{"formula": "Rb2ZnBr4", "sg": "P21/m, monoclinic", "xc": "the Bethe-Salpeter equation (on r²SCAN's bands)", "lowest singlet exciton binding energy from the Bethe–Salpeter equation [eV]": 0.782, "energy of the first bright exciton relative to the lowest singlet exciton [meV]": 0.000, "offset above S_1 of the lowest singlet exciton that is not optically dark [meV]": 0.000, "total oscillator strength f_tot of the first bright exciton [per nm³]": 1.43, "oscillator strength of the first bright exciton along its strongest polarization direction [per nm³]": 4.3, "singlet–triplet exchange splitting of the lowest exciton [meV]": 349.2}
{"formula": "GeSb3O6", "sg": "P21", "xc": "r2SCAN", "G-modulus [GPa]": 23, "Young modulus [GPa]": 54}
{"formula": "CdGe8S(01-15) slab", "sg": "R3m, rhombohedral", "xc": "r2SCAN", "remark": "may be polar", "surface formation energy [J/m^2]": 0.96}
{"formula": "ordered Cs0.5Na0.5VO3(130) slab", "sg": "C2/c, monoclinic", "xc": "r2SCAN", "surface formation energy [J/m^2]": 0.28}
{"formula": "MgSeO4", "sg": "Imma, orthorhombic", "xc": "G0W0 with spin-orbit coupling", "calculated band gap [eV]": 6.77}
{"formula": "Lu2SbSe", "sg": "R-3m, rhombohedral", "xc": "G0W0 from r²SCAN", "inelastic lifetime τ of 2 eV electrons in the G0W0 approximation [fs]": 6.6, "electron IMFP at 2 eV (G0W0) [nm]": 3.4, "electron IMFP at 5 eV (G0W0) [nm]": 0.9, "G0W0 hole lifetime at 2 eV [fs]": 18.6, "inelastic mean free path (IMFP) of 2 eV holes from G₀W₀ [nm]": 8.5}
{"formula": "Mg3B4F2", "sg": "P-3m1", "xc": "vdW-DF3-opt2", "formation energy [eV per atom]": -1.23}
{"formula": "Cu2SiTe3", "sg": "Cmc21, orthorhombic", "xc": "HSE06", "volume per atom [Å^3/atom]": 26.3}
{"formula": "BaSrFeWO6", "sg": "C2, monoclinic", "xc": "r²SCAN+U", "G-modulus [GPa]": 54, "Young modulus [GPa]": 144}
{"formula": "C2H6B2F2(010) slab", "sg": "P-1, triclinic", "xc": "r²SCAN+D4", "surface formation energy [J/m^2]": 0.06}
{"formula": "LiY2MgSn2Bi2", "sg": "P-4m2", "xc": "r²SCAN+rVV10", "G-modulus [GPa]": 40, "Young modulus [GPa]": 96}
{"formula": "CuZn2AlTe4", "sg": "I-4, tetragonal", "xc": "r²SCAN+rVV10", "crystallographic density D_x [g/cm³]": 5.50, "energy relative to the most stable decomposition products [meV/atom]": 1, "cohesive energy [eV per atom]": 3.11}
{"formula": "Ruddlesden–Popper Sr3Ti2O7", "sg": "I4/mmm, tetragonal", "xc": "r2SCAN", "crystallographic density D_x [g/cm³]": 5.05, "energy relative to the most stable decomposition products [meV/atom]": -2, "cohesive energy [eV per atom]": 6.28}
{"formula": "NaBa3O2(103) slab", "sg": "Pmmn, orthorhombic", "xc": "r2SCAN", "WF [eV]": 2.22}
{"formula": "Ta3SiO6(11-26) slab", "sg": "R-3m, rhombohedral", "xc": "r2SCAN", "surface formation energy [J/m^2]": 1.58}
{"formula": "LiNi20Si2B6", "sg": "Fm-3m", "xc": "r2SCAN", "volume per atom [Å^3/atom]": 9.4}
{"formula": "Li3NbO4", "sg": "Pmn21, orthorhombic", "xc": "HSE06", "calculated band gap [eV]": 6.95}
{"formula": "Lu2O3", "sg": "Amm2, orthorhombic", "lab value": "Lu2O3 (cubic, Ia-3): band gap 5.8 eV", "xc": "PBE0", "calculated band gap [eV]": 5.29}
{"formula": "ordered Hg0.25Zn0.75Sb2", "sg": "P21, monoclinic", "case": "temperature: 600, bands: hse06, carriers: electrons, doping: 19", "xc": "r²SCAN's bands fitted to HSE06's (with spin-orbit coupling)", "E_g of the adopted band structure in HSE06 with spin-orbit interaction [eV]": 0.91}
{"formula": "GeO2", "sg": "P-62c", "lab value": "GeO2 (P42/mnm): volume 9.20 Å³/atom (diffraction)", "xc": "HSE06", "volume per atom [Å^3/atom]": 17.5}
{"formula": "CaSiTeO6", "sg": "P312", "case": "temperature: 300", "xc": "Boltzmann equation in r²SCAN", "lattice thermal conductivity (κ_xx + κ_yy + κ_zz)/3 at 300 K (r2SCAN, BTE) [W/(m K)]": 13.41, "minimum over directions of the lattice thermal conductivity κ_l at 300 K from r2SCAN Boltzmann transport [W/(m K)]": 6.01, "κ_ph anisotropy ratio (max/min, 300 K, r2SCAN-BTE)": 2.85, "average phonon broadening relative to mode frequency at 300 K from the BTE with the r2SCAN functional [%]": 0.90, "off-diagonal share of the lattice thermal conductivity at 300 K from r2SCAN Boltzmann transport [%]": 1.00}
{"formula": "cristobalite-like GeSe2", "sg": "I-42d, tetragonal", "xc": "DD-RSH-CAM with spin-orbit coupling", "calculated difference between the lowest direct and fundamental band gaps (E_dir − E_g) in DD-RSH-CAM [eV]": 0.37}
{"formula": "ordered GeSe0.5S0.5", "sg": "P21/m, monoclinic", "case": "carriers: electrons", "xc": "HSE06", "HSE06 minimum same-k energy spacing from the lowest conduction band to the next near the conduction band minimum (up to 5 eV) [eV]": 0.00, "in-plane m*_e,max/m*_e,min (HSE06)": 13.3, "HSE06 conduction-band effective mass m* along the light-mass direction in the layer plane [m₀]": 0.13}
{"formula": "GaWN3", "sg": "Cc, monoclinic", "xc": "r²SCANh", "calculated band gap [eV]": 2.97}
{"formula": "Hf6Fe16Ga7", "sg": "I4/mmm, tetragonal", "xc": "r2SCAN", "G-modulus [GPa]": 50, "Young modulus [GPa]": 134}
{"formula": "ordered ZnSn0.5Si0.5N2(010) slab", "sg": "Pmn21, orthorhombic", "xc": "r2SCAN", "ionization energy [eV]": 5.39}
{"formula": "Bi2(CO3)3", "sg": "R3m", "xc": "r²SCAN+rVV10", "formation energy [eV per atom]": -1.41}
{"formula": "LiCaN", "sg": "Pna21, orthorhombic", "xc": "HSE06", "calculated band gap [eV]": 2.68}
{"formula": "FePt2SbO8", "sg": "Cmmm", "xc": "r²SCAN+U", "formation energy [eV per atom]": -1.19}
{"formula": "In5SnO8(311) slab", "sg": "F-43m, cubic", "xc": "r²SCAN+rVV10", "surface formation energy [J/m^2]": 0.68}
{"formula": "Ti10Ta5C12", "sg": "R3, rhombohedral", "xc": "r2SCAN", "crystallographic density D_x [g/cm³]": 8.28, "energy relative to the most stable decomposition products [meV/atom]": 18, "cohesive energy [eV per atom]": 7.51, "electronic DOS g(E_F) [per eV per atom]": 0.128}
{"formula": "Li3Sm3Te2O12", "sg": "Ia-3d", "xc": "r²SCANh", "crystallographic density D_x [g/cm³]": 6.36, "energy relative to the most stable decomposition products [meV/atom]": -44}